Formula, Space group, Case, measured, Theory, Remark, Result
tetragonal BaS₃ (barium trisulfide), P4̄2₁m, -, BaS3 (P21212): volume = 24.16 Å³/atom (diffraction), vdW-DF-C09, -, volume 23.9 Å³ per atom
orthorhombic ZnInScSe₃, Cmcm, -, -, PBEsol, -, volume 23.4 Å³ per atom
Sr3CaS2O2, Cmmm, -, -, PBEsol, -, "one-third of the trace of the high-frequency dielectric tensor 4.629; n_avg (long-wavelength limit, mean over directions) 2.151"
rhombohedral CuLi₄Br₅, R3m, -, -, PET-OMat-S (machine-learned potential), -, volume 24.9 Å³ per atom
orthorhombic VTi₂, Cmcm, -, -, MACE-MPA-0 (machine-learned potential), -, heat of formation 0.11 eV/atom
hexagonal ZnTi₂, P6₃/mmc, -, -, PBEsol, -, density of electronic states g(E) within roughly 0.2 eV on either side of the Fermi level 1.679 states/eV per atom; Hill-averaged shear modulus G_H 49.13 GPa; E_VRH 130.0 GPa; elastic stiffness c11 189.2 GPa; elastic stiffness c12 123.9 GPa; elastic stiffness c13 63.88 GPa
monoclinic Pt₃Rh₆MoCr₂, C2/m, -, -, r2SCAN, -, D_calc 13.74 g/cm³; ⟨d_NN⟩ 2.691 Å; length of lattice vector a 9.366 Å; b 5.442 Å; cell length c 6.650 Å; conventional unit cell angle β 90.49 °
orthorhombic RhAgGeS₄, Imma, in the AgRhSnS₄ lattice, -, PBE0-1/3, -, calculated direct band gap 2.615 eV
monoclinic Pd₈Pt₂NbTa, C2/m, -, -, rev-vdW-DF2, -, density of electronic states g(E) within roughly 0.4 eV on either side of the Fermi level 0.670 states/eV per atom
monoclinic SnPbZnMgS₄, P2/m, -, -, BEEF-vdW, -, softest optical mode frequency at q = 0 (negative if unstable) -52.51 cm-1
rhombohedral TeSeO₆, R3̄, "uniaxially strained by +2.4% along [0001], zero transverse strain", -, r2SCAN, -, strain energy 6.127 meV per atom; uniaxial normal stress (compression negative) 7.725 GPa
YCuIn5, P4/mmm, -, -, HSEsol, -, volume 22.4 Å³ per atom
tetragonal Fe₆TiTa₃Sc₂, I4mm, -, -, PBEsol, -, heat of formation -0.27 eV/atom
Cu3Au-type Ir₃Zr, -, -, volume = 15.33 Å³/atom (diffraction), MACE-MPA-0 (machine-learned potential), -, volume 15.9 Å³ per atom
rhombohedral Cu₂NiSr, R3̄m, -, -, PBEsol, -, density of electronic states g(E) within roughly 0.2 eV on either side of the Fermi level 0.491 states/eV per atom; mean Fermi velocity ⟨v_F⟩ 4.961 10⁵ m/s; Hill-averaged shear modulus G_H 31.54 GPa; E_VRH 82.21 GPa; elastic stiffness c11 172.3 GPa; elastic stiffness c12 60.93 GPa
trigonal SnTiS₄, P3̄m1, (0001) in-plane biaxial strain of +0.75%, -, SOGGA11-X, -, calculated VBM–CBM gap 2.94 eV
monoclinic GaNi₄Nb, C2/m, (010) in-plane biaxial strain of +1%, -, HSE06, doubtful: it relaxed to a cell whose proportions differ from the given one's by over 8%, volume 12.2 Å³ per atom
CuAu, P6/mmm, -, -, HSE06, -, softest optical mode frequency at q = 0 (negative if unstable) -47.52 cm-1
HfRhPdSn, F-43m, -, -, HSE06, -, density of electronic states g(E) within roughly 0.2 eV on either side of the Fermi level 0.445 states/eV per atom; mean Fermi velocity ⟨v_F⟩ 5.239 10⁵ m/s
rhombohedral SrAs₂Sc₂O₇, R32, -, -, r2SCAN, -, heat of formation -2.61 eV/atom
hexagonal YFrTe₂, P6₃/mmc, -, -, LDA, -, m_e* 0.42 m₀
rhombohedral Nb₂AsP, R3m, in the Hf₂AsP lattice, -, HSE12s, -, density of electronic states g(E) within roughly 0.2 eV on either side of the Fermi level 0.754 states/eV per atom; mean Fermi velocity ⟨v_F⟩ 4.777 10⁵ m/s
rhombohedral ScAgNa₂Cl₆, R3̄, -, -, BEEF-vdW, -, m_e* 1.49 m₀
Mg2Zn3S4Se, I-4m2, -, -, HSE06, -, softest optical mode frequency at q = 0 (negative if unstable) 59.92 cm-1